Calculations on the (0001) face of Cu₇O₄ (copper oxide) in R-3m (slab: large) with r²SCAN yield a ΔE_ads(NH₃) at the r²SCAN level of -1.53 eV. Calculations on SrY₃GaS₃ (strontium yttrium gallium sulfide) in Pm-3m with r²SCAN yield a formation energy of -1.94 eV/atom. Calculations on Mn₃Ge₅ (manganese germanide) in P-4n2 with r²SCAN yield a mean energy for a set of vacant lattice sites of 0.69 eV. With r2SCAN+U, we obtain for NaMo₂(PO₄)₃ in C2 a largest atomic magnetic moment of 1.12 μB, a Js of 0.00 T and an energy of the lowest non-ferromagnetic order relative to the ferromagnetic state of -4 meV per magnetic atom. Calculations on the (041) face of KCu₅Si₃ (potassium copper silicide) in Cmcm with PBEsol yield an E_surf of 1.04 J m-2. With the study of doping limits (r2SCAN, against HSE06's band edges), we obtain for Hf₂N₂Te in C2/c a p-type Fermi-level pinning energy above the valence-band maximum of -0.44 eV and an n-type dopability limit below the conduction-band minimum (CBM) of -0.07 eV. Calculations on the (110) surface of CuNb2O6 in P21/c with r2SCAN+U+rVV10 yield an E_surf of 0.90 J m-2. Calculations on Be3Al2F12 in R-3c with HSE06 yield a calculated energy band gap of 10.36 eV. Calculations on the (110) face of Ru₂AlSi₂ (ruthenium aluminum silicide) in P4/mmm with r²SCAN yield an E_surf of 2.25 J m-2. With a hydrogen-like model (on r2SCAN+rVV10's band mass), we obtain for La_Ca in orthorhombic antiperovskite Ca₃SiO in Pnma (remark: a hydrogen-like estimate) an EC − ED for the La donor of 0.00 eV and a deepest defect transition level, from the nearer of the VBM and CBM of 0.00 eV. With r²SCAN, we obtain for NbRh in P4/mmm a volume of 15.6 Å³ per atom. When it is measured, the volume is 15.38 Å³/atom (diffraction). With r²SCAN, we obtain for the (21-30) face of Ti-Co-Al compound Ti₂CoAl₃ in P6₃/mmc an E_surf of 1.94 J m-2. Calculations on the (11-1) surface of PbTiSnO6 in P-1 with r2SCAN+rVV10 (remark: about 0.7 eV more on a face of like energy) yield a semi-local DFT electron affinity (EA) of 5.52 eV and an E_vac − E_VBM (semilocal DFT) of 7.59 eV. With r²SCAN, we obtain for CuGaAl₂Si₂O₁₀ in Pca2₁ a largest atomic magnetic moment of 1.09 μB, a Js of 0.00 T and an energy of the lowest non-ferromagnetic order relative to the ferromagnetic state of -21 meV per magnetic atom. With r²SCAN, we obtain for Sm₃Ni₄Si₄I in I-4m2 a volume of 19.4 Å³ per atom. Calculations on GaCr2RhO6 in Pna21 with HSE06 yield a largest atomic magnetic moment of 2.38 μB, a Js of 0.00 T and an energy of the lowest non-ferromagnetic order relative to the ferromagnetic state of -12 meV per magnetic atom.